- strontium cobalt technetium oxide Sr$_2$CoTcO$_6$ (I4/m): HSE06 (remark: not the ground state; doubtful) computed band gap 0.97 eV
- Sr-Ir-In compound SrIr$_2$In$_2$ (P4/nmm), (1 0 0) facet, slab thickness = 4.5 Å: r²SCAN mean distance to the nearest neighbour 2.691 Å, distance between the film's outermost nuclei 3.514 Å, shortest distance between two atoms 2.438 Å
- Sc10Ga3Sb3 (P-62m), neutral Sb interstitial, 32-atom cell, from the pure elements: r²SCAN defect formation energy -0.81 eV
- K$_2$NaAg$_3$C$_6$N$_6$ (P$\bar{3}$1m), Si substituting for C (SiC), on 1 of 12 sublattice sites: PBEsol substitution energy 1.30 eV
- Ho-Au compound HoAu$_2$ (I4/mmm), (0 0 1) facet, slab thickness = 9.0 Å: PBEsol distance between the film's outermost nuclei 7.487 Å, shortest distance between two atoms 2.959 Å
- magnesium tin cobalt fluoride MgSnCoF$_6$ (P312), (11$\bar{2}$0) facet, slab thickness = 10.6 Å: HSE06 mean distance to the nearest neighbour 2.006 Å, distance between the film's outermost nuclei 9.845 Å, shortest distance between two atoms 1.918 Å
- ReSeTe (F-43m), (110) surface, 9.0 Å film: PET-MAD-S 1.6 (machine-learned potential) surface energy 1.06 J/m2
- Ti-Nb-Pd compound Ti$_2$NbPd$_8$ (C2/m), (0 0 1) facet, slab thickness = 12.0 Å: mBEEF density of states within about 0.2 eV of the Fermi level 0.557 states/eV per atom
- scandium bismuth oxide ScBiO$_4$ (P2/c), (0 0 1) facet, slab thickness = 5.3 Å: PBEsol ionization energy 7.06 eV
- Mn-Fe compound MnFe$_7$ (P4/mmm), Ti substituting for Mn (TiMn), on 1 of 4 sublattice sites: PBEsol (remark: doubtful) density of states within about 0.4 eV of the Fermi level 0.991 states/eV per atom, spin polarisation near the Fermi level 38.24 %, net spin moment of the cell 60.08 μB, largest spin moment on one atom 2.319 μB
- barite (BaSO$_4$), (1 0 0) facet, slab thickness = 4.4 Å: PBEsol electron affinity 1.50 eV
- K$_3$BiAs$_6$Se$_{12}$ (P$\bar{3}$), neutral K self-interstitial (K$_{\mathrm{i}}$), 44-atom simulation cell, with respect to the elemental phases: SevenNet-l3i5 (machine-learned potential) defect formation energy -1.19 eV
- cesium rubidium iodide CsRb$_4$I$_5$ (R$\bar{3}$m): HSE06 computed band gap 4.79 eV
- SnGe$_4$Si$_9$ (R3m), neutral Ge-on-Si antisite defect (GeSi) (site 8 of 9), 42-atom simulation cell, with respect to the elemental phases: PBEsol defect formation energy -0.01 eV
- HfTeHI (R3m), sheet, 2 layers: LDA computed band gap 0.53 eV
- 2H-TaS$_2$, isolated sheet, 3L: r²SCAN work function 6.08 eV; vs observed: TaS2 (P63/mmc): work function = 5.6 eV
- rhodium antimonide Rh$_2$Sb (Pnma), neutral vacancy on the Rh sublattice (VRh) (site 2 of 2), 24 atoms/cell: PBEsol density of states within about 0.4 eV of the Fermi level 0.632 states/eV per atom
- scandium oxide ScO (R$\bar{3}$m), (11$\bar{2}$0) facet, slab thickness = 9.8 Å: r²SCAN mean distance to the nearest neighbour 2.031 Å, distance between the film's outermost nuclei 8.327 Å, shortest distance between two atoms 2.000 Å
- InGaSTe (R3m), sheet, 2 layers: optB88-vdW (remark: doubtful) ionization energy 6.23 eV
- tolovkite (IrSbS): r2SCAN+rVV10 computed band gap 1.70 eV
- Zr-In compound Zr$_5$In$_3$ (P6$_3$/mcm), neutral vacancy on the In sublattice (VIn), 32-atom supercell, In-rich conditions: PBEsol defect formation energy 2.66 eV
- Pd4Ag3Te (I4/mmm), neutral Ag vacancy (14-fold site), 32-atom cell: PBEsol+DMFT largest lasting moment of a d shell in the paramagnet 0.023 μB, largest instantaneous moment of a d shell 0.625 μB
- W (Pm-3n), Li substituting for W (12-fold site), 1 in 32: LDA density of states within about 0.4 eV of the Fermi level 0.474 states/eV per atom
- BaBePH (P3m1), (11-20) surface, 17.9 Å film: HSE06 computed band gap 2.15 eV